Calculated properties

- BaAu₅ [No. 191]: HSE12s theoretical band gap 0.00 eV; vs experiment: band gap 0 eV (a metal, no gap)
- TiMnRhSi [No. 216]: HSE06 theoretical band gap 1.34 eV
- CuNi₂Si [No. 123]: r2SCAN theoretical band gap 0.00 eV
- ordered In₀.₅Ga₀.₅P₀.₇₅Sb₀.₂₅ [No. 35]: HISS+SOC theoretical band gap 0.94 eV
- ordered Mg₀.₂₅Zn₀.₇₅Se₀.₅Te₀.₅ [No. 6]: AM05 theoretical band gap 1.04 eV
- KHSe [No. 160]: WC theoretical band gap 2.60 eV
- Co₂WSi₆ [No. 21]: PBEsol+DMFT theoretical band gap 0.00 eV
- RbLi2InCl6 [R-3]: DD-r2SCANH theoretical band gap 7.67 eV
- AgCu [No. 38]: HSE06 theoretical band gap 0.00 eV
- Nb₄RuAlN₂ [No. 187]: HSE06 theoretical band gap 0.00 eV
- CaMgTl₂Br₆ [No. 148]: r2SCAN theoretical band gap 4.25 eV
- ordered Mg₀.₂₅Zn₀.₇₅O [No. 115]: BLYP theoretical band gap 1.28 eV; vs experiment: Mg0.25Zn0.75O (alloy, wurtzite, P63mc): band gap 3.8 eV (film, 300 K, optical absorption)